Hf2TaTi3N6 (R32, No. 155) by DFT (PBEsol) -> volume 10.2 Å³ per atom
ordered Mg0.5Cd0.25Zn0.25Te0.25Se0.75 (Pmm2, No. 25) by GW (G0W0 from HSE06) -> calculated bandgap energy 2.87 eV
VAu (P4/mmm, No. 123) by hybrid DFT (HSE06) -> mean density of states in a window of roughly ±0.4 eV centred on EF 0.698 states/eV per atom, highest Γ-point phonon frequency of the simulation cell 243.7 cm^-1
Ti3C2Si (P63/mmc) by r2SCAN+SOC -> volume 12.0 Å³ per atom; vs measured: volume = 11.89 Å³/atom (diffraction)
BeO (P42/mnm), +3% biaxial strain in the (110) plane by Tersoff (force field) -> volume 8.3 Å³ per atom; vs measured: unstrained BeO (P42/mnm): volume = 6.97 Å³/atom (diffraction)
SrZn2O3 (Immm, No. 71), -3% isotropic strain within the (001) plane by DFT (PBEsol) -> lattice parameter a 3.202 Å, unit-cell parameter b 4.128 Å, cell parameter along the c axis 10.69 Å, volumetric mass density 6.264 g cm⁻³, mean nearest-neighbour (NN) spacing 2.113 Å, min. Sr–1NN distance 2.612 Å
mercury telluride (F-43m, No. 216), +1.2% isotropic strain within the (001) plane by rVV10 -> volume 37.6 Å³ per atom; vs measured: unstrained HgTe (F-43m): volume = 34.01 Å³/atom (diffraction)
ZrTi3N4O2 (Cm) by MS-B86bl (remark: doubtful: it includes the strain energy of another functional's geometry) -> E_mix (ref. Ti2N2O and Zr2N2O, both C2/m) -2.533 meV per atom
beryllium telluride (P-3m1, No. 164) by r2SCAN+rVV10 -> volume 23.7 Å³ per atom
ordered In0.75Ga0.25S (R3m, No. 160) by HSE06+D3(BJ) -> effective mass of electrons 0.19 m_0
Mo5Ir (Cmmm, No. 65) by DFT (PBEsol) -> calculated bandgap energy 0.00 eV
Al4CS2O2 (Cmc21, No. 36) by DFT (PBEsol) -> volume 16.3 Å³ per atom
La2ZnGa (Pmm2) by DFT (PBEsol) (remark: without LO-TO splitting) -> maximum zone-center phonon frequency (no LO-TO splitting) 155 cm^-1
In2BiSbS2 (Cm, No. 8) by rVV10 -> highest Γ-point phonon frequency of the simulation cell 254.8 cm^-1, E_mix (ref. InSbS and InBiS, both C2/m) 0.474 meV per atom
HfPt2Cu (P4/mmm) by hybrid DFT (HSE06) (remark: without LO-TO splitting) -> maximum zone-center phonon frequency (no LO-TO splitting) 177 cm^-1
Zr2AuAl3 (R-3m, No. 166) by PET-OMat-S (machine-learned potential) -> elastic stiffness constant C44 78.20 GPa, VRH Poisson's ratio 0.225, aggregate compressional wave velocity VP 5.633 km s⁻¹, shear sound speed (polycrystalline) 3.357 km s⁻¹, Debye temperature from elastic wave velocities 423.4 K
RbAg2RhF6 (R-3, No. 148), +1.6% isotropic strain within the (11-20) plane by hybrid DFT (HSE06) -> calculated Eg (direct) 3.794 eV
ordered Ga0.5Al0.5As0.25Sb0.75 (P3m1, No. 156), -1% isotropic strain within the (11-20) plane by PET-MAD-S 1.6 (machine-learned potential) -> ΔE vs. the undeformed cell 1.921 meV per atom, ⟨σ∥⟩ (tension positive) -1.130 GPa
ZnPt5P (P4/mmm) by HSEsol -> mean density of states in a window of roughly ±0.2 eV centred on EF 0.317 states/eV per atom
SrCaAuAs (F-43m, No. 216), in the SrCaAuSb lattice by GW (G0W0 from HSE06) -> calculated Eg (direct) 0.714 eV
InGa4As2Sb3 (Imm2), -1% biaxial strain in the (001) plane by MACE-MPA-0+D3(BJ) (machine-learned potential) (remark: without LO-TO splitting) -> maximum zone-center phonon frequency (no LO-TO splitting) 242 cm^-1
Mg2PI (R3m, No. 160) by DFT (r2SCAN) -> volume 25.5 Å³ per atom
Rb2Mg2PBi (P4mm) by PET-MAD-S 1.6 (machine-learned potential) -> elastic stiffness constant C44 12.79 GPa, VRH Poisson's ratio 0.202, aggregate compressional wave velocity VP 3.349 km s⁻¹, shear sound speed (polycrystalline) 2.047 km s⁻¹, Debye temperature from elastic wave velocities 214.4 K
BaPdZnAs2 (I-4m2, No. 119) by DFT (PBEsol) -> mean density of states in a window of roughly ±0.2 eV centred on EF 0.482 states/eV per atom, direction-averaged Drude plasma frequency 3.917 eV, in-plane Drude plasma frequency 4.234 eV, c-axis Drude plasma frequency 3.191 eV, direction-averaged ρλ 16.87 10⁻¹⁶ Ω m², basal-plane ρλ 14.74 10⁻¹⁶ Ω m²